Crystal & Symmetry & Case & Theory & Remark & Result & lab value \\
\hline
CdPbO2 & P4/nmm & - & r²SCAN+rVV10 & - & ρ_calc 8.727 g/cc; nearest-neighbor distance averaged over all atoms 2.258 Å; cell parameter a 4.113 Å; average nearest-neighbor distance at the 4-coordinate Pb site 2.359 Å & - \\
wurtzite MgTe & P63mc & -1% biaxial strain in the (0001) plane & GW (G₀W₀@PBE) & - & theoretical Eg (direct) 3.609 eV & unstrained MgTe (β, wurtzite, P63mc): band gap = 3.49 eV (direct) \\
trigonal CdGe2I6 & P-3m1 & - & rVV10 & - & single-crystal elastic constant C33 28.89 GPa; single-crystal elastic constant C44 6.40 GPa; VRH Poisson's ratio 0.298 & - \\
monoclinic Co2Ni3Si10 & C2/m & (001) in-plane biaxial strain of +2%, no out-of-plane cell relaxation & PBE & - & electronic density of states near the Fermi level (within about 0.4 eV) 0.210 states/eV per atom; avg. in-plane stress (+ = tension) 6.184 GPa & - \\
Ba2TiVS6 & P-3m1 & -2% biaxial strain in the (0001) plane & PBE & doubtful & electronic density of states near the Fermi level (within about 0.2 eV) 0.346 states/eV per atom; near-EF spin polarization 51.13 % & - \\
rhombohedral FeZnTe2 & R3m & - & LDA & not the ground state & net spin moment 0.85 μB/atom & - \\
rhombohedral Mg2CdHg3O6 & R3 & - & HSE06+D3(BJ) & - & theoretical Eg (direct) 0.725 eV & - \\
monoclinic In3AlP4 & Cm & -2.4% axial strain in the [001] direction & GW (G₀W₀@PBE) & - & theoretical band gap 1.69 eV & In3AlP4 (alloy, P63mc): band gap = 2.05 eV (nanostructure, 300 K, cathodoluminescence) \\
orthorhombic FeAlF5 & Immm & - & PBEsol & - & largest local magnetic moment (spin contribution) 3.563 μB & - \\
rhombohedral NaPO3 & R3m & - & LDA & - & theoretical band gap 2.63 eV & - \\
trigonal Al2NAs & P3m1 & - & WC & - & electronic density of states near the Fermi level (within about 0.2 eV) 0.113 states/eV per atom & - \\
monoclinic In2PSb & Cm & - & MS2 & doubtful: it includes the strain energy of another functional's geometry & ΔHf 0.07 eV atom⁻¹ & - \\
ScInGaN3 & Cm & - & PET-OMAD-S (machine-learned potential) & - & B0 147 GPa & - \\
CsCl-type LiAg & - & - & PBEsol & - & electronic density of states near the Fermi level (within about 0.2 eV) 0.293 states/eV per atom & - \\
cubic Co3Te4 & Fd-3m & under biaxial strain of +1% in the (001) plane & PBE & - & electronic density of states near the Fermi level (within about 0.4 eV) 0.670 states/eV per atom; largest local magnetic moment (spin contribution) 0.001 μB; avg. in-plane stress (+ = tension) 1.199 GPa & - \\
tetragonal Mg5S4Te & I4/m & - & PBEsol & - & volume per atom 19.1 Å^3/atom & - \\